Simulation summary

compound; symmetry; system; measured; theory; result
zinc-blende CdTe; -; at a pressure of 4 GPa; "CdTe (F-43m) at ambient pressure: Poisson's ratio = 0.4, longitudinal speed of sound = 3.08 km/s, Debye temperature = 162 K; CdTe (cubic, F-43m) at ambient pressure: C44 = 20.4 GPa; CdTe (zincblende, F-43m) at ambient pressure: transverse speed of sound = 1.7 km/s (300 K)"; PBEsol; "C44 17.62 GPa; polycrystalline Poisson's ratio ν (Hill average) 0.406; vL (polycrystal) 3.464 km/s; vt (polycrystal) 1.378 km/s; Debye temperature derived from elastic moduli 147.1 K"
ScInN2; P3m1; +2.4% isotropic strain within the (0001) plane; -; PBEsol; average volume per atom 14.8 Å³/atom
NbMoAlC; P-6m2; -; -; r2SCAN; "density of states within about 0.2 eV of the Fermi energy 0.403 states/eV per atom; VRH shear modulus G 125.7 GPa; Young's modulus E in the Hill approximation 309.8 GPa; C11 342.6 GPa; C12 83.02 GPa; C13 142.2 GPa"
vacancy-ordered double perovskite Cs2TeCl6; Fm-3m; -; volume = 31.65 Å³/atom (diffraction); PBE; average volume per atom 35.9 Å³/atom